DFT results

HSEsol gives B2 TiRu (space group Pm-3m) an E_f of -1.00 eV/atom. When TiRu (Pm-3m) is measured, the formation enthalpy is -154 kJ/mol (calorimetry).
AM05 gives PrFe4P12 (space group Im-3, cubic) a single-crystal elastic constant C33 of 359 GPa, a single-crystal elastic constant C44 of 121 GPa and a single-crystal elastic constant C66 of 121 GPa.